Computed values

- orthorhombic HfSeTe (space group I2₁2₁2₁): DFT-HSE06 calculated bandgap 1.97 eV
- tetragonal CuInTe₂ (copper indium telluride) (space group I-42d), (001)-plane biaxial strain: +1%: DFT-HSE06 calculated bandgap 0.99 eV [expt.: unstrained CuInTe2 (I-42d): band gap = 0.95 eV]
- MgZn2InGaO6 (space group Pm), +0.5% biaxial strain in the (001) plane: AM05 calculated bandgap 1.10 eV
- tetragonal ScCr₂Ge₂ (space group I4/mmm): SOGGA calculated bandgap 0.00 eV
- orthorhombic LaRuIrAsP (space group C222₁): PBEsol+DMFT calculated bandgap 0.00 eV
- trigonal NaAgBaCrV₂O₈ (space group P3m1): DFT-r2SCAN calculated bandgap 0.00 eV
- GaBP2 (space group P3m1), +1.6% biaxial strain in the (11-20) plane: GW (G0W0@r2SCAN) calculated bandgap 0.92 eV
- MgCdAgInS4 (space group Cm), +3.6% shear strain between [001] and [010]: DFT-PBEsol calculated bandgap 0.37 eV
- TiNiSi-type MnCoSi, (001)-plane biaxial strain: +3%: AM05 calculated bandgap 0.00 eV
- Pt2ZnGe2 (space group P-3m1): HSE03 calculated bandgap 0.00 eV
- rhombohedral Zr₃PO (space group R-3): DFT-HSE06 calculated bandgap 0.00 eV
- Ba3HfZr2As6 (space group C2/m): HISS calculated bandgap 0.00 eV
- monoclinic KMgSbBr₂Cl₄ (space group C2): SCAN+rVV10 calculated bandgap 3.48 eV
- monoclinic Al₂BNP₂ (space group Cm), keeping the Ga₂BNP₂ lattice: DFT-PBEsol calculated bandgap 0.25 eV
- cubic Lu₄NO₃ (space group Pm-3m): DFT-HSE06 calculated bandgap 0.00 eV
- cubic CrIr₃ (space group Pm-3m), sheared by +1.5% between the [110] and [001] axes: PBEsol+DMFT calculated bandgap 0.00 eV
- L12 FePt₃ (space group Pm-3m), under an applied pressure of 2.5 GPa: DFT-r2SCAN (remark: not the ground state) calculated bandgap 0.00 eV
- monoclinic CdHg₃Mg₄S₂Se₆ (space group Cm), +1% strain applied along the [010] axis: rSCAN calculated bandgap 0.66 eV
- tetragonal LiCuHgSiS₄ (space group I-4): mBEEF calculated bandgap 1.25 eV
- tetragonal ZrCrAl₆ (space group P4/mmm): DFT-HSE06 calculated bandgap 0.00 eV
- tetragonal ScZrTaO₆ (space group P4₂nm), sheared by +1.5% between the [001] and [110] axes: DD-RSH-CAM calculated bandgap 5.85 eV
- cubic Y₂Zr₂S₇ (space group Fd-3m): CAM-B3LYP calculated bandgap 4.44 eV
- trigonal MoW₃Se₇Te (space group P3m1): HSE12s calculated bandgap 1.06 eV
- Zn5SeTe4 (space group I-4), on the lattice of Zn5STe4: GW (G0W0@r2SCAN) calculated bandgap 2.53 eV